Computed values

| Formula | System | Functional | Volume [Å³/atom] | experiment |
|---|---|---|---|---|
| alpha-WP2 | uniaxial strain ∥ [100]: -1.5% | HSEsol | 14.1 | unstrained WP2 (C2/m): volume 14.60 Å³/atom (diffraction) |